Simulation summary

crystal & symmetry & system & functional & remark & calculated lowest direct bandgap [eV] & measured \\
\hline
zircon-type GdVO₄ & - & - & LAK & - & 3.42 & - \\
CsGeI3 & R3m & on the r2SCAN+rVV10 structure & evGW0 & - & 1.51 & band gap = 1.63 eV \\
Ruddlesden–Popper Sr3Ti2O7 & I4/mmm & on the r2SCAN structure & LC-ωPBE & - & 8.90 & - \\
BaTi₅O₁₁ & P2₁/c, monoclinic & - & HSEsol & - & 4.35 & - \\
RbAg₂SbS₄ & P3₂21, trigonal & - & LAK & - & 1.47 & - \\
monoclinic PbCrO₄ & - & r²SCAN-relaxed geometry & DD-RSH-CAM with spin-orbit coupling & - & 3.76 & band gap = 2.3 eV (monazite, monoclinic P21/n, optical absorption) \\
zinc-blende GaAs & F-43m & - & HSE06 & - & 1.29 & band gap = 1.42 eV (300 K, bulk) \\
LiN₃ & C2/m, monoclinic & - & r2SCANh & - & 5.44 & - \\
wurtzite-stannite Cu₂MgSiS₄ & - & r²SCAN-relaxed geometry & B3LYP & - & 3.43 & band gap = 3.2 eV (powder, UV/Vis/NIR diffuse reflectance) \\
RbAuI₃ & C2/m, monoclinic & - & revPBE & it relaxed far from the starting structure & 0.93 & - \\
Bi₂Hg₃S₂Cl₈ & C2/m, monoclinic & - & optB86b-vdW & - & 2.94 & band gap = 3.26 eV (optical measurement) \\
monoclinic TlGaSe₂ & - & - & HSE06+D3 & D3 may have made this false; it relaxed far from the starting structure & 2.03 & - \\
BaHo₂CuO₅ & Pnma, orthorhombic & - & HSE06 & 4f levels left out & 3.77 & - \\
cubic Cs₂SnBr₆ & - & - & RPBE & - & 1.69 & - \\
natrotantite (Na₂Ta₄O₁₁) & - & r²SCAN-relaxed geometry & PBE0 & - & 5.94 & smallest direct gap = 4.5 eV (powder, UV-vis diffuse reflectance) \\
CsBi₃Se₅ & Pnma, orthorhombic & after r2SCAN+rVV10 structural relaxation & r2SCANh & - & 1.76 & - \\
Na2CdSnS4 & C2 & - & r2SCAN+rVV10 & - & 2.37 & - \\
CdMoTeO6 & P-421m & - & revTPSS & - & 3.30 & band gap = 3.59 eV (tetragonal) \\
NaSb & P2₁/c, monoclinic & - & B3LYP & - & 1.43 & band gap = 0.82 eV \\
trigonal Se & P3221 & - & r2SCAN+rVV10 & - & 1.20 & smallest direct gap = 1.95 eV (at an unstated temperature) \\
Cs₃As & P6₃cm, hexagonal & after r2SCAN+rVV10 structural relaxation & DD-RSH-CAM with spin-orbit coupling & - & 0.96 & - \\
BiCdO2Cl & P21/m & on the r2SCAN+rVV10 structure & B3LYP & it relaxed far from the starting structure & 4.68 & - \\
Nd₁₀OSe₁₄ & I4₁/acd, tetragonal & - & PBEsol & 4f levels left out & 1.35 & - \\
wurtzite MgTe & - & - & HSE06, corrected for spin-orbit coupling & - & 3.02 & band gap = 3.49 eV (β, wurtzite, direct) \\
cubic Zr₃N₄ & - & r²SCAN-relaxed geometry & r2SCANh & - & 1.59 & band gap = 1.6 eV (cubic (c-Zr3N4)) \\
claudetite (As₂O₃) & P2₁/c, monoclinic & - & PBE0 & - & 6.34 & band gap = 4.0 eV (monoclinic) \\
triclinic CuWO₄ & P1̄, triclinic & - & r2SCAN & - & 1.31 & - \\
SnF₄ & I4/mmm, tetragonal & - & rev-vdW-DF2 & - & 3.39 & - \\
spinel CdCr₂O₄ & Fd3̄m, cubic & - & B3LYP & - & 4.30 & - \\
rhombohedral B₄C & - & - & vdW-DF3-opt2 & - & 1.56 & band gap = 2.0 eV (icosahedral) \\
CsIO3 & R3m & - & SCAN & - & 3.38 & band gap = 4.2 eV (powder) \\
double perovskite Ba₂EuSbO₆ & - & - & r2SCAN0 & - & 5.16 & - \\